DFT results

With HSEsol, we obtain for Ni31Si12 (space group P321) a magnetic moment per atom of 0.00 μB/atom.
Calculations on Na2ZnGe2S6 (space group Cc) (structure from r2SCAN relaxation) with G0W0 from r²SCAN yield a computed band gap Eg of 4.20 eV. Experiment gives it a band gap of 3.25 eV.
Calculations on zinc-blende CdSe with optB86b-vdW yield an effective isotropic shear modulus μ of 13.8 GPa, a polycrystalline Young's modulus E of 37.9 GPa, an aggregate Poisson's ratio of 0.371, a C11 of 59.1 GPa, a C12 of 43.9 GPa and a C13 of 43.9 GPa. Measurements on CdSe (F-43m) find a Young's modulus of 53 GPa (film, on GaSb (211)B substrate, nanoindentation). Measurements on CdSe (P63mc) find a shear modulus of 15.3 GPa and a Poisson's ratio of 0.38 (polycrystal, 295 K, from pulse-echo speeds of sound).
Calculations on Li2B4O7 (space group I4_1cd) with optB86b-vdW yield a lattice constant a of 9.463 angstrom and a lattice parameter c of 10.340 angstrom. As measured, it has a = 9.477, c = 10.286 Å (tetragonal).
With HSE06+D3, we obtain for K3Nb2AsSe11 (space group Cc) a computed minimum vertical gap between the valence and conduction bands of 2.00 eV.
With r²SCAN+D4, we obtain for GdN (gadolinium nitride) (space group Fm-3m) a spin moment at the Gd site of 6.92 μ_B. Experiment gives GdN (Fm-3m) an ordered moment of 7 μB (film, 79.4 nm, for Gd, SQUID saturation magnetisation).
With r2SCAN meta-GGA, we obtain for rock-salt EuTe (space group Fm-3m) a magnetic moment per atom of 3.50 μB/atom.
With PBE+D3, we obtain for rhombohedral Bi2Se3 (space group R-3m) an E_f of -0.40 eV/atom. When it is measured, the formation enthalpy is -140 kJ/mol (tetradymite type, 273 K).
With vdW-DF3-opt2, we obtain for intermetallic LaRh (space group Cmcm) a lattice constant a of 3.950 angstrom, a unit-cell parameter b of 11.217 angstrom and a lattice parameter c of 4.182 angstrom.
Calculations on B20 OsSi with PET-OMATPES (a learned potential that was trained on r²SCAN), at its own relaxed structure and not DFT's yield an E_f of -0.38 eV/atom. In the lab, it shows a formation enthalpy of -65.2 kJ/mol (298 K).
With r2SCAN meta-GGA, we obtain for Th3P4-type Nd3Te4 a lattice constant a of 9.558 angstrom. Experimentally, Nd3Te4 (I-43d) has a = 9.43 Å (diffraction).
With r2SCAN meta-GGA, we obtain for CeRu4P12 (cerium ruthenium phosphide) (space group Im-3) a computed band gap Eg of 0.41 eV. As measured, it has a band gap of 0.08 eV (filled skutterudite, NMR).
With r²SCAN+D3, we obtain for K (space group Im-3m) a V/N of 74.1 Å3/atom. Measurements on it find a volume of 71.77 Å³/atom (66 K, diffraction).
With AM05, we obtain for KYbW2O8 (potassium ytterbium tungsten oxide) (space group C2/c) a magnetic moment per atom of 0.08 μB/atom.
With B3LYP, we obtain for intermetallic GdIn3 (space group Pm-3m) a lattice constant a of 4.728 angstrom. Experiment gives GdIn3 (Pm-3m) a = 4.61 Å (AuCu3 type, X-ray diffraction).
With B3LYP, we obtain for isoferroplatinum (FePt3) an E_f of -0.39 eV/atom. As measured, it has a formation enthalpy of -82.6 kJ/mol (give or take 0.024).
With BEEF-vdW, we obtain for alpha-MnMoO4 (space group C2/m) a V/N of 14.9 Å3/atom. In experiments on it, the volume is 14.23 Å³/atom (diffraction).
Calculations on γ-CuI (space group F-43m) (geometry from r2SCAN plus rVV10 nonlocal correlation) with an optimally tuned hybrid with spin-orbit coupling yield a computed minimum vertical gap between the valence and conduction bands of 2.99 eV. In the lab, it shows a band gap of 3.0 eV (approximate).
Calculations on fcc Ir (space group Fm-3m) with SCAN yield an effective isotropic shear modulus μ of 262 GPa, a polycrystalline Young's modulus E of 649 GPa, an aggregate Poisson's ratio of 0.238, a C11 of 702 GPa, a C12 of 268 GPa and a C13 of 268 GPa. Experiment gives it a shear modulus of 210 GPa (fcc, 298 K, annealed), a Young's modulus of 520 GPa (291 K), a Poisson's ratio of 0.26 (fcc, 298 K, annealed), a C11 of 600 GPa (fcc, single crystal, 298 K) and a C12 of 242 GPa (single crystal, 300 K).
With r²SCANh, we obtain for Heusler Ru2HfSn (space group Fm-3m) an E_f of -0.81 eV/atom.
With optB86b-vdW, we obtain for In4(P2S6)3 (space group P21/c) an E_f of -0.40 eV/atom.
With r²SCAN+D4, we obtain for intermetallic Co2Al5 (space group P6_3/mmc) an E_f of -0.41 eV/atom. Experiment gives it a formation enthalpy of -294 kJ/mol (ε).
Calculations on wurtzite CuH with HSEsol yield a lattice constant a of 2.828 angstrom and a lattice parameter c of 4.502 angstrom. In the lab, CuH (P63mc) shows a = 2.893, c = 4.614 Å (wurtzite).
Calculations on galena (PbS) with revTPSS yield a K0 of 57 GPa. Experimentally, PbS (Fm-3m) has a bulk modulus of 51 GPa (alpha, rock salt (B1), angle-dispersive powder XRD in DAC).